{"compound": "NbAgIn2", "space_group": "P4/mmm", "system": "neutral Ag vacancy, 32-atom cell, from the pure elements", "method": "HSE06", "remark": "doubtful: it includes the strain energy of another functional's geometry", "defect formation energy [eV]": 0.89}
{"compound": "intermetallic Mg6In8Ga", "space_group": "R-3", "method": "PET-MAD-S 1.6 (machine-learned potential)", "lowest optical phonon at the zone centre (negative if imaginary) [cm⁻¹]": 35.79}
{"compound": "AgCuBrCl3", "space_group": "P1", "method": "r2SCAN+D3(BJ)", "density [g/cm³]": 4.238, "lattice constant a [Å]": 7.044, "lattice constant b [Å]": 7.059, "lattice constant c [Å]": 7.430}
{"compound": "copper cobalt sulfide (CuCoS2)", "space_group": "P2_1/m", "method": "r²SCAN", "elastic Debye temperature [K]": 363.3}
{"compound": "barium tantalum selenide (BaTa2Se6)", "space_group": "C2/m", "method": "HSE06", "mean distance from Se to its nearest neighbour [Å]": 2.460}
{"compound": "niobium tungsten molybdenum selenide (NbWMoSe6)", "space_group": "Cm", "method": "OFR2", "remark": "doubtful: it includes the strain energy of another functional's geometry", "energy of formation [eV/atom]": -0.76}
{"compound": "ZrNb3N4", "space_group": "P-6m2", "system": "F substituting for N (next to 6 Nb), 1 in 16", "method": "r2SCAN+SOC", "substitution energy [eV]": 1.54}
{"compound": "ordered Hf0.8Zr0.2S1.6Te0.4", "system": "point defect Zr_Hf^0 (5-fold site) in a sheet, 30-atom supercell", "method": "HSEsol+SOC", "calculated widest gap near the Fermi level [eV]": 0.614, "calculated gap between filled and empty levels [eV]": 0.614}
{"compound": "gadolinium aluminum silicide (GdAl2Si2)", "space_group": "P-3m1", "measured": "a = 4.194, c = 6.651 Å (diffraction)", "method": "GGA-PBEsol", "lattice constant a [Å]": 4.174, "lattice constant c [Å]": 6.566}
{"compound": "intermetallic BaAl2Sn2", "space_group": "P4/nmm", "method": "HSE06", "calculated band gap [eV]": 0.00}
{"compound": "VS", "space_group": "Pnma", "measured": "VS (phase not stated): formation enthalpy = -188 kJ/mol (298 K)", "method": "LDA", "remark": "doubtful: it includes the strain energy of another functional's geometry", "energy of formation [eV/atom]": -1.15}
{"compound": "strontium niobium oxide (Sr6NbO8)", "space_group": "I4/mmm", "system": "point defect N_O (6-fold site), site fraction 1/16", "method": "r2SCAN+D3(BJ)", "density of states within about 0.4 eV of the Fermi level [states/eV per atom]": 0.411}
{"compound": "ordered GaP0.625Sb0.375", "space_group": "Pm", "system": "point defect P_Ga^0 (site 7 of 8), relative to the pure elements, supercell of 32 atoms", "method": "LDA", "remark": "doubtful: it includes the strain energy of another functional's geometry", "defect formation energy [eV]": 1.64}
{"compound": "scandium zirconium aluminum carbide (Sc2ZrAlC)", "space_group": "P4/mmm", "method": "GGA-PBEsol", "volume [Å³/atom]": 17.8}
{"compound": "Ti7As2S2", "space_group": "Imm2", "system": "point defect Se_S, site fraction 1/6", "method": "r2SCAN+rVV10", "density of states within about 0.4 eV of the Fermi level [states/eV per atom]": 0.615}
{"compound": "chromium gold selenide (CrAuSe4)", "space_group": "P2/m", "system": "point defect Mo_Cr, site fraction 1/4", "method": "PBEsol+DMFT", "largest lasting moment of a d shell in the paramagnet [μB]": 3.251, "largest instantaneous moment of a d shell [μB]": 3.467}
{"compound": "intermetallic Ir8Rh2Co", "space_group": "C2/m", "system": "(001) face, 5.8 Å thick", "method": "r2SCAN+rVV10", "density of states within about 0.2 eV of the Fermi level [states/eV per atom]": 1.305, "spin polarisation near the Fermi level [%]": -5.18, "largest spin moment on one atom [μB]": 2.151}
{"compound": "Mg6S5Se", "space_group": "C2/m", "method": "r²SCAN", "calculated widest gap near the Fermi level [eV]": 3.228, "calculated gap between filled and empty levels [eV]": 3.228}
{"compound": "indium aluminum antimonide (In4Al3Sb7)", "space_group": "Cm", "system": "point defect V_Sb^0 (site 3 of 7), relative to the pure elements, supercell of 42 atoms", "method": "LDA", "remark": "doubtful: it includes the strain energy of another functional's geometry", "defect formation energy [eV]": 3.32}
{"compound": "CuPtF6", "space_group": "P-1", "measured": "a = 4.952, b = 4.985, c = 9.624 Å (single crystal, X-ray diffraction, on the paper's own axes)", "method": "r²SCAN", "lattice constant a [Å]": 4.904, "lattice constant b [Å]": 4.918, "lattice constant c [Å]": 9.620}
{"compound": "Fe2CaSiP", "space_group": "I4mm", "system": "point defect Si_Fe^0, 25-atom supercell", "method": "r2SCAN+rVV10", "density of states within about 0.4 eV of the Fermi level [states/eV per atom]": 0.654}
{"compound": "NiAg2Cu4", "space_group": "I4mm", "method": "EAM (force field)", "remark": "doubtful: it relaxed to a cell whose proportions differ from the given one's by over 8%", "lowest optical phonon at the zone centre (negative if imaginary) [cm⁻¹]": 63.21}
{"compound": "intermetallic Mg2HfZn3", "space_group": "P4/mmm", "system": "(110) face, 8.9 Å thick", "method": "mBEEF", "work function [eV]": 4.00}
{"compound": "intermetallic W2Mo7Pt3", "space_group": "Pm", "method": "HSE06", "density of states within about 0.4 eV of the Fermi level [states/eV per atom]": 0.638}